DFT results

We ran HSE06@PBE on Al substituting for Ga (Al_Ga) (next to 3 As and 1 P) in CuPt-ordered Ga2PAs (1-in-14 replacement) and found that its computed maximum bandgap in the neighbourhood of the Fermi energy is 1.537 eV and its computed electronic gap between occupied and empty levels is 1.537 eV. As measured, undoped Ga2PAs (alloy, F-43m) has a band gap of 2.0 eV (300 K). When a neutral Ni vacancy in LiNiAl2 (space group Fm-3m) (32-atom cell) is calculated with PBE, the density of states N(E) averaged over approximately EF ± 0.4 eV is 0.251 states/eV per atom. When the (001) surface of CdBiS2Cl (space group Pnma) (18.8 Å film) is calculated with PBEsol, the electron affinity χ is 4.1 eV. We ran optB88-vdW on Hg substituting for Tl (Hg_Tl) in L12 LaTl3 (1-in-24 replacement) and found that its density of states N(E) averaged over approximately EF ± 0.4 eV is 0.465 states/eV per atom.